## monoclinic SnInAgMg (Cm, No. 8)
DFT-r2SCAN results
DOS(EF) (with SOC): 0.31 per eV per atom

## orthorhombic Zn5La2Ge (Cmcm, No. 63)
DFT-r2SCAN results
color coordinate L*: 79
CIE 1976 a* coordinate: 0.00
b* value: 0.00
CIELAB chroma C*: 0.00

## tetragonal Ni7SbP2 (I4/mmm, No. 139)
DFT-r2SCAN results
B0: 195 GPa

## monoclinic Ga4Ag2Zr3 (C2/m, No. 12)
DFT-r2SCAN results
imaginary part of the interband dielectric function at 3 eV: 16
imaginary part of the interband dielectric function at 5 eV: 11

## rhombohedral TaFr2Po3O12 (R-3m, No. 166)
DFT-r2SCAN results
reflectance dip wavelength: 600 nm
reflectance R(λ_dip): 14 %

## monoclinic C19H10ClNO4 (Cc, No. 9)
r²SCAN+rVV10 results
calculated smallest direct gap: 1.33 eV

## hexagonal Rh6CeGe4 (P-6m2, No. 187)
DFT-r2SCAN results
ρ × λ (worst axis): 32.9 ×10⁻¹⁶ Ω m²

## MnTaSe4 (C2/m)
r²SCAN+rVV10 results
B0: 35 GPa

## tetragonal Ag3Pd12Cr (P4/mmm, No. 123)
DFT-r2SCAN results
PDOS(EF) of chromium 3d orbitals per eV per atom of Cr: 1.46
PDOS(EF) of palladium 4d orbitals per eV per atom of Pd: 1.34
PDOS(EF) of silver 4d orbitals per eV per atom of Ag: 0.084

## C16H14FeN6S4 (P-1)
r²SCAN+rVV10 results
average volume per atom: 11.8 Å3/atom
measured: volume 12.38 Å³/atom (293 K, diffraction)

## trigonal CaAg2C2O6 (P-3, No. 147)
r²SCAN+rVV10 results
ΔE_hull: 72 meV per atom
energy of cohesion: 5.27 eV atom⁻¹
ρ_calc: 4.38 g/cc

## tetragonal Al4CuSc5 (P4/mmm, No. 123)
DFT-r2SCAN results
Vzz(Cu): 0.91 ×10²¹ V/m²
asymmetry parameter of the electric field gradient at Cu: 0.00
absolute value of eQV_zz/h at the copper nucleus: 4.85 MHz
highest ν_NQR(Cu): 2.42 MHz

## orthorhombic vanadium tetrafluoride (Pnnm, No. 58)
r²SCAN+U+rVV10 results
calculated band-gap energy: 1.57 eV

## monoclinic Co2La3Si4 (C2/m, No. 12)
DFT-r2SCAN results
B0: 83 GPa

## monoclinic AlSb3Se6 (P2_1/m, No. 11)
r²SCAN+rVV10 results
Vzz(Al): 2.38 ×10²¹ V/m²
asymmetry parameter of the electric field gradient at Al: 0.57
absolute value of eQV_zz/h at the aluminum nucleus: 8.45 MHz
highest ν_NQR(Al): 2.40 MHz

## orthorhombic SnCo2La2C (Immm, No. 71)
DFT-r2SCAN results
log-log slope of magnetic moment versus volume: 3.81
B: 82.4 GPa

## orthorhombic PuSr2CsO5 (Immm, No. 71)
r²SCAN shifted to the HSE06 gap results
E_onset (direct absorption, α = 1/μm): 3.33 eV
calculated onset energy in excess of the band gap Eg: 0.44 eV
E_onset (direct absorption, α = 10/μm): 5.30 eV
direct optical absorption coefficient α at λ = 589 nm: 0.00 per μm
ideal solar cell efficiency for a 0.5 μm thick absorber with direct absorption only: 1.3 %

## tetragonal Zn2CuF6 (P4_2/mnm, No. 136)
DFT-r2SCAN results
ΔE_hull: 20 meV per atom
energy of cohesion: 3.66 eV atom⁻¹
ρ_calc: 5.00 g/cc

## tetragonal Ir5RhMg2B2 (P4/mbm, No. 127)
DFT-r2SCAN results
DOS(EF) (with SOC): 0.57 per eV per atom
cohesive energy including spin-orbit coupling: 5.65 eV atom⁻¹

## orthorhombic PdIrLa2Ge4 (Amm2, No. 38)
DFT-r2SCAN results
dNN(Ir–Ge): 2.42 angstrom
dNN(Pd–Ge): 2.47 angstrom
dNN(La–Ge): 3.27 angstrom

## monoclinic NpCs3Cl8 (Cc, No. 9)
r²SCAN+U results
E_f: -2.00 eV atom⁻¹

## orthorhombic PaPtRbTe3 (Cmcm, No. 63)
r²SCAN+rVV10 results
ΔE_hull: 24 meV per atom
energy of cohesion: 4.57 eV atom⁻¹
ρ_calc: 7.80 g/cc
formation energy E_f calculated with spin–orbit coupling (SOC): -1.006 eV atom⁻¹

## monoclinic Nd4N2Se3 (C2/c, No. 15)
r²SCAN shifted to the HSE06 gap results
index of refraction at 589 nm for light polarized 42° from the c-axis: 2.78
index of refraction at 42° to the a-axis for a wavelength of 589 nm: 2.86
real part of the refractive index for E ∥ b at 589 nm: 2.87

## tetragonal In5Zr4Mg (P4/mmm, No. 123)
DFT-r2SCAN results
E_f: -0.36 eV atom⁻¹